Computed values

CdZnSSe in P3m1
functional: PBEsol
crystallographic density D_x: 5.104 g/cc
average nearest-neighbor distance: 2.441 angstrom
cell length a: 4.015 angstrom
c: 6.729 angstrom
Zn-site bond length averaged over the 4 nearest neighbours: 2.416 angstrom

SrAlGeH in P3m1
functional: PBEsol
crystallographic density D_x: 4.174 g/cc
average nearest-neighbor distance: 2.120 angstrom
cell length a: 4.228 angstrom
c: 4.837 angstrom
Sr-site bond length averaged over the 3 nearest neighbours: 2.483 angstrom
experimental value: a = 4.242 Å (295 K, powder X-ray diffraction)

TiCuAl2 in R3m
functional: PBEsol
crystallographic density D_x: 4.622 g/cc
average nearest-neighbor distance: 2.661 angstrom
cell length a: 2.781 angstrom
c: 26.61 angstrom
Ti-site bond length averaged over the 12 nearest neighbours: 2.772 angstrom

zinc blende BP in F-43m
functional: r2SCAN
crystallographic density D_x: 2.982 g/cc
average nearest-neighbor distance: 1.962 angstrom
cell length a: 4.532 angstrom
closest interatomic contact involving boron: 1.962 angstrom
experimental value: density 2.97 g/cm³ (cubic, theoretical density), a = 4.538 Å (zinc blende, single crystal, 100 K, single-crystal XRD)